Simulation summary

With WC, we obtain for ScZn₅ (F-43m, #216) (in the unit cell of ScCu₅) a theoretical electronic band gap of 0.00 eV. With HSE06, we obtain for TeO₃ (R-3c, #167) (uniaxial strain ε = +2% along [0001]) a theoretical electronic band gap of 2.71 eV. Experimentally, unstrained TeO3 (VF3-type rhombohedral (phase I, beta-TeO3), R-3c) has a band gap of 3.25 eV (powder). Calculations on PtPb2 (Fm-3m) with HSE12s+SOC yield a theoretical electronic band gap of 0.00 eV. Calculations on Lu₂ScInO (P4/mmm, #123) with HSE06 yield a theoretical electronic band gap of 0.00 eV. Calculations on LuCuSe₂ (R-3m, #166) with DD-RSH-CAM yield a theoretical electronic band gap of 3.23 eV. With optB88-vdW, we obtain for ScNbMoGa (P4mm) (+0.5% biaxial strain in the (110) plane) a theoretical electronic band gap of 0.00 eV. With r²SCAN, we obtain for TaNi₆Tl (P4/mmm, #123) a theoretical electronic band gap of 0.00 eV. With HSE06, we obtain for Pt7Ni2 (P-31m) (+2.4% biaxial strain in the (11-20) plane, other dimensions held) a theoretical electronic band gap of 0.00 eV.